Computed values

Al2SiSe (space group I-42d) | HSE | calculated minimum direct energy gap 1.97 eV | crystal density 2.85 g/cc | energy above the convex hull of competing phases 68 meV/atom
Sr3(BO3)2 (space group Pnnm) | HSE | calculated minimum direct energy gap 5.30 eV | calculated electronic band gap Eg with SOC included 5.30 eV
Ag2CdSiS4 (space group I-4) | HSE | calculated minimum direct energy gap 2.68 eV [experiment: Ag2CdSiS4 (Pmn21): band gap 2.56 eV (powder, diffuse reflectance)]
double perovskite Ba2ErSbO6 | r2SCAN0 (remark: 4f levels left out) | calculated minimum direct energy gap 7.16 eV
HgSnS (space group Pmn21) | HSE | calculated minimum direct energy gap 1.82 eV | crystal density 6.68 g/cc
In2SiO5 (space group Pnnm) | HSE | calculated minimum direct energy gap 4.03 eV | crystal density 4.90 g/cc | energy above the convex hull of competing phases 52 meV/atom
CsErO2 (space group P63/mmc) | r2SCAN+rVV10 (remark: 4f levels left out) | calculated minimum direct energy gap 3.54 eV
RbBiSiS4 (space group P2_1/c) | HSE | calculated minimum direct energy gap 2.95 eV
TmBO3 (space group Ama2) | r²SCAN (remark: 4f levels left out) | calculated minimum direct energy gap 5.92 eV
Bi2(SO4)3 (space group R-3) | HSE | calculated minimum direct energy gap 6.05 eV | calculated electronic band gap Eg with SOC included 4.66 eV | crystal density 3.95 g/cc | energy above the convex hull of competing phases -42 meV/atom [experiment: Bi2(SO4)3 (phase not stated): density 5.08 g/cm³]
Nd2Si2O7 (space group C2/m) | HSE (remark: 4f levels left out) | calculated minimum direct energy gap 6.24 eV
lithium tantalum oxide (Li5TaO5) (space group C2/m) | HSE | calculated minimum direct energy gap 5.52 eV